Computed values

BeZnSe2 (R3m, No. 160), uniaxial strain ε = +2% along [0001] by PBEsol -> cell volume per atom 19.8 Å^3/atom
Hf2Zr2As (P-3m1, No. 164) by HSE06 -> cell volume per atom 22.3 Å^3/atom
Sn8SSe3Te4 (R-3m) by GAM -> cell volume per atom 32.8 Å^3/atom
CuCd2InSe4 (Cm, No. 8), +2% (010) biaxial strain by BEEF-vdW -> cell volume per atom 29.1 Å^3/atom
Ba2Sn3O8 (C2/m, No. 12), -0.75% (001) biaxial strain by rigid-ion Morse (force field) -> cell volume per atom 16.2 Å^3/atom
Ti6PtTe2 (P-62m, No. 189) by r²SCAN -> cell volume per atom 18.1 Å^3/atom
BaB2HfO6 (R-3, No. 148), uniaxial strain ε = -1% along [11-20] by HSE06 -> cell volume per atom 13.1 Å^3/atom [experiment: unstrained BaB2HfO6 (R3c): volume 13.00 Å³/atom (295 K, diffraction)]
tungsten telluride (WTe2) (P-6m2, No. 187) by rVV10 -> cell volume per atom 27.4 Å^3/atom
Nb2MoRu9 (P-3m1, No. 164) by r2SCAN+rVV10 -> cell volume per atom 14.2 Å^3/atom
Mg7Ga (Fm-3m, No. 225) by PET-MAD-S 1.6 (machine-learned potential) -> cell volume per atom 21.7 Å^3/atom
Ba2SrSc (F-43m, No. 216) by MACE-MPA-0 (machine-learned potential) -> cell volume per atom 47.2 Å^3/atom
Cu2HgPbTe4 (I-42m) by SOGGA -> cell volume per atom 29.9 Å^3/atom
LiTiPtAl (F-43m, No. 216) by PBEsol -> cell volume per atom 14.1 Å^3/atom
HgZn3Se3Te (R3m, No. 160) by HSE06 -> cell volume per atom 26.1 Å^3/atom
magnesium orthosilicate (Mg2SiO4) (I-42d, No. 122) by r²SCAN -> cell volume per atom 11.1 Å^3/atom [experiment: Mg2SiO4 (Pnma): volume 10.37 Å³/atom (295 K, diffraction)]
NaRhSe2 (R3m, No. 160) by HSE06 -> cell volume per atom 20.6 Å^3/atom
Zr2Ga (I4/mcm, No. 140) by r²SCAN -> cell volume per atom 20.4 Å^3/atom [experiment: volume 20.39 Å³/atom (diffraction)]
Sc3AlB8 (P6/mmm) by r²SCAN -> cell volume per atom 9.6 Å^3/atom
copper(II) carbodiimide (CuCN2) (P21/c, No. 14) by rVV10 -> cell volume per atom 10.6 Å^3/atom [experiment: CuCN2 (Cmcm): volume 10.86 Å³/atom (diffraction)]
tetragonal yttrium oxyfluoride by B3LYP -> cell volume per atom 13.7 Å^3/atom [experiment: YOF (R-3m): volume 13.10 Å³/atom (diffraction)]
BaCu2Sn (R-3m, No. 166) by r²SCAN -> cell volume per atom 24.8 Å^3/atom
Ga4AlN5 (I-4m2, No. 119) by TM -> cell volume per atom 11.2 Å^3/atom
Cs4BaSr3As2Sb2 (Fmm2, No. 42) by PBEsol -> cell volume per atom 44.0 Å^3/atom
HfZrNbN3 (P-6m2) by r2SCAN+SOC -> cell volume per atom 11.4 Å^3/atom